Simulation summary

According to OFR2, orthorhombic CaBi2 (Cmcm) has an atomic volume of 30.1 Å^3/atom. When CaBi2 (Cmcm) is measured, the volume is 30.82 Å³/atom (diffraction).